Simulation summary

r2SCAN+rVV10 run on Ga3B2P5 [R3m] finished: calculated minimum direct band gap = 0.929 eV
HSE06 run on MgZnTe2 [R3m] finished: calculated minimum direct band gap = 2.285 eV
HSE06 run on SrPb5Te6 [C2/m], at 4.5 GPa finished: calculated minimum direct band gap = 1.408 eV
rev-vdW-DF2 run on trigonal Se [P3121] finished: calculated minimum direct band gap = 0.600 eV; vs measured: smallest direct gap 1.95 eV (at an unstated temperature)